Calculated properties

Q: What does LDA give for V2Hf2CN3 (Cmmm, No. 65)?
A: The density of states N(E) averaged over approximately EF ± 0.2 eV is 0.531 states/eV per atom.

Q: What does rVV10 give for W2HfS2Se4 (P3m1, No. 156)?
A: The density of states N(E) averaged over approximately EF ± 0.2 eV is 0.352 states/eV per atom, the GH is 28.12 GPa, the aggregate Young's modulus Y (VRH) is 69.25 GPa, the elastic stiffness constant C11 is 126.7 GPa, the elastic stiffness constant C12 is 18.33 GPa and the elastic stiffness constant C13 is 19.95 GPa.

Q: What does LDA give for InCu4Mn (F-43m, No. 216)?
A: The density of states N(E) averaged over approximately EF ± 0.2 eV is 0.316 states/eV per atom, the DOS spin polarization near EF is 40.04 % and the maximum local spin moment is 3.537 μ_B.
Experiment gives InCu4Mn (P63mc) an ordered moment of 4.5 μB (for Mn, at 22 K, by neutron diffraction).

Task: estimate the LDA result for GaInB3Sb5 (Cm, No. 8).
Answer: density of states N(E) averaged over approximately EF ± 0.2 eV 0.059 states/eV per atom

Task: estimate the HSE12s result for Y4AsS3 (I4/mmm, No. 139) (with the lattice vectors of Y4SbS3).
Answer: density of states N(E) averaged over approximately EF ± 0.2 eV 0.371 states/eV per atom

Task: estimate the HSE result for AlCuMo (P4/nmm, No. 129).
Answer: density of states N(E) averaged over approximately EF ± 0.2 eV 0.309 states/eV per atom

Q: What does GGA-PBEsol give for Ag2LaAs2 (P-3m1)?
A: The density of states N(E) averaged over approximately EF ± 0.2 eV is 0.582 states/eV per atom, the GH is 21.34 GPa, the aggregate Young's modulus Y (VRH) is 58.88 GPa, the elastic stiffness constant C11 is 124.9 GPa, the elastic stiffness constant C12 is 55.58 GPa and the elastic stiffness constant C13 is 64.40 GPa.

Task: estimate the GGA-PBEsol result for W8MoTa (P-1, No. 2).
Answer: density of states N(E) averaged over approximately EF ± 0.2 eV 0.402 states/eV per atom, GH 148.5 GPa, aggregate Young's modulus Y (VRH) 383.7 GPa, VRH Poisson's ratio 0.292, polycrystalline longitudinal sound velocity 5.249 km s⁻¹ and transverse sound velocity vt of the polycrystalline aggregate 2.844 km s⁻¹

Task: estimate the WC result for ZnCd2 (C2/m, No. 12).
Answer: density of states N(E) averaged over approximately EF ± 0.2 eV 0.303 states/eV per atom

Task: estimate the MS1 result for AlNb (Cmmm, No. 65).
Answer: density of states N(E) averaged over approximately EF ± 0.2 eV 0.418 states/eV per atom and avg. Fermi velocity vF 5.729 10⁵ m/s

Task: estimate the GGA-PBEsol result for Cu2SiSe3 (Imm2, No. 44).
Answer: density of states N(E) averaged over approximately EF ± 0.2 eV 0.105 states/eV per atom, GH 30.03 GPa, aggregate Young's modulus Y (VRH) 79.55 GPa, VRH Poisson's ratio 0.325, polycrystalline longitudinal sound velocity 4.652 km s⁻¹ and transverse sound velocity vt of the polycrystalline aggregate 2.371 km s⁻¹

Q: What does rVV10 give for BiIn (P4/nmm, No. 129)?
A: The density of states N(E) averaged over approximately EF ± 0.2 eV is 0.276 states/eV per atom.

Q: What does LDA give for RbKPb2Sb2 (P4mm)?
A: The density of states N(E) averaged over approximately EF ± 0.2 eV is 0.405 states/eV per atom.

Q: What does LDA (VWN) give for MnSF (P3m1, No. 156) (remark: not the ground state)?
A: The density of states N(E) averaged over approximately EF ± 0.2 eV is 0.571 states/eV per atom, the avg. Fermi velocity vF is 2.031 10⁵ m/s, the DOS spin polarization near EF is 54.46 % and the maximum local spin moment is 3.644 μ_B.

Q: What does HSE give for NiAs-type NbS (P63/mmc) (-1.5% biaxial strain in the (10-10) plane)?
A: The density of states N(E) averaged over approximately EF ± 0.2 eV is 0.526 states/eV per atom, the avg. Fermi velocity vF is 6.708 10⁵ m/s, the ΔE vs. the undeformed cell is 7.844 meV atom⁻¹ and the mean biaxial stress (tension positive) is -5.511 GPa.

Task: estimate the GGA-PBEsol result for ScRuZn2 (I4/mmm) (on the lattice of YRuZn2).
Answer: density of states N(E) averaged over approximately EF ± 0.2 eV 0.448 states/eV per atom, avg. Fermi velocity vF 5.447 10⁵ m/s, free-carrier plasma energy averaged over all directions 4.761 eV, unscreened plasma energy in the basal plane 5.179 eV, free-carrier plasma energy in the c direction 3.789 eV and ρ × λ (directional average) 12.54 10⁻¹⁶ Ω m²